With r²SCANh, we obtain for CuV2O6 (P-1) a theoretical band gap of 2.77 eV. With r²SCAN, we obtain for a (311) slab of Zr6In2N (#225) a surface energy γ of 1.75 J/m². With r²SCAN, we obtain for 3C-SiC (F-43m) a high-frequency dielectric constant ε∞ (r2SCAN) of 6.52. Experiment gives it an electronic permittivity of 6.52. With r²SCAN, we obtain for LiAl2F7 (#15) a high-frequency dielectric constant ε∞ (r2SCAN) of 1.97. With r²SCAN+U, we obtain for CuBe2CoO4 (#160) an incompressibility of 211 GPa. Calculations on ZnZrN2 (#26) with r²SCAN yield a cell volume per atom of 13.5 A^3/atom. Calculations on a (001) slab of Pd5AgHg2 (#123) with r²SCAN yield a surface energy γ of 1.43 J/m². Calculations on Cu9Cd3GeSb3Se13 (#146) with r²SCAN yield a mass per unit volume of 5.92 g/cm^3, a formation energy with respect to competing phases of 40 meV/atom and an atomization energy per atom of 3.16 eV per atom. Calculations on the (201) surface of Pd2InSb (P4/mmm) with PBEsol yield a work function Φ of 4.46 eV. Calculations on NaPdAl4As2 (#166) with r²SCAN yield a mass per unit volume of 4.03 g/cm^3, a formation energy with respect to competing phases of -11 meV/atom, an atomization energy per atom of 3.80 eV per atom and a DOS at the Fermi level of 0.10 per eV per atom. With r²SCAN+U, we obtain for NiTe2O5 (Pnma) an incompressibility of 57 GPa. Calculations on BaC6 (#194) with r²SCAN yield an E_f of -0.14 eV per atom. With HSE06, we obtain for HfGeO4 (hafnium germanate) (#88) a cell volume per atom of 10.3 A^3/atom. In the lab, it shows a volume of 10.34 Å³/atom (diffraction). With r²SCANh, we obtain for Ga2Al3P3Se3 (Pmc21) an E_f of -0.79 eV per atom. With r²SCAN, we obtain for KZn4ScO6 (#166) a cell volume per atom of 12.4 A^3/atom. Calculations on the (10-10) surface of NaTiS2 (P63/mmc) with r²SCAN yield a work function Φ of 3.36 eV. With r²SCAN, of the electrons alone, at long wavelengths, we obtain for Rb2TaNbO6 (I4mm) a n_max − n_min of 0.225 and a RI of 2.184. With perturbation theory (r²SCAN), we obtain for KSnSb (#186) (temperature: 600, bands: hse06, carriers: electrons, doping: 19) an electronic relative permittivity εel provided to AMSET of 9.8. Calculations on BaPbSn2O6 (#146) with r²SCAN+rVV10 yield a shear modulus of 86 GPa and a Young's modulus E of 218 GPa. Calculations on full-Heusler Ru2TiGe (temperature: 300, mass of: Ge, mass: 28.0) with Boltzmann equation in r²SCAN+rVV10, with Ge's mass set to 28 (remark: without scattering by electrons) yield a κl,avg (300 K, BTE, r2SCAN, mass of one element modified) of 27.30 W m⁻¹ K⁻¹, a r2SCAN Boltzmann-transport lattice thermal conductivity κl along the best-conducting direction at 300 K after mass substitution on one element of 27.30 W m⁻¹ K⁻¹, a lowest directional κL at 300 K (r2SCAN, phonon BTE, mass of one element altered) of 27.30 W m⁻¹ K⁻¹, a ratio of maximum to minimum directional lattice thermal conductivity at 300 K from the Boltzmann transport equation with r2SCAN and an altered atomic mass for one element of 1.00, a mean phonon thermal conductivity of the isotopically pure crystal at 300 K from the Boltzmann transport equation in r2SCAN, with the mass of one element altered of 32.44 W m⁻¹ K⁻¹ and a κL along a at 300 K (BTE, r2SCAN, one element's mass modified) of 27.30 W m⁻¹ K⁻¹. Calculations on a (021) slab of Hg3SeS2 (#62) with r²SCAN+rVV10 (remark: perhaps lowered by a distortion) yield a surface energy γ of 0.28 J/m². Calculations on NaLi3Cu2Sn2 (I-42d) with r²SCAN yield a mass per unit volume of 5.14 g/cm^3, a formation energy with respect to competing phases of 57 meV/atom, an atomization energy per atom of 2.76 eV per atom and a DOS at the Fermi level of 0.31 per eV per atom. With r²SCAN+rVV10, we obtain for NF3 (nitrogen(III) fluoride) (#205) a magnetic moment of 0.00 μB per atom. Calculations on WMoB4 (#59) (spin-orbit: if heavy) with Ziman's formula (on r²SCAN's electron-phonon coupling, with PBEsol's spin-orbit correction) yield a relative increase in electron-phonon resistivity with temperature at 300 K in r²SCAN (spin-orbit correction included, if any) of 0.477 % per K.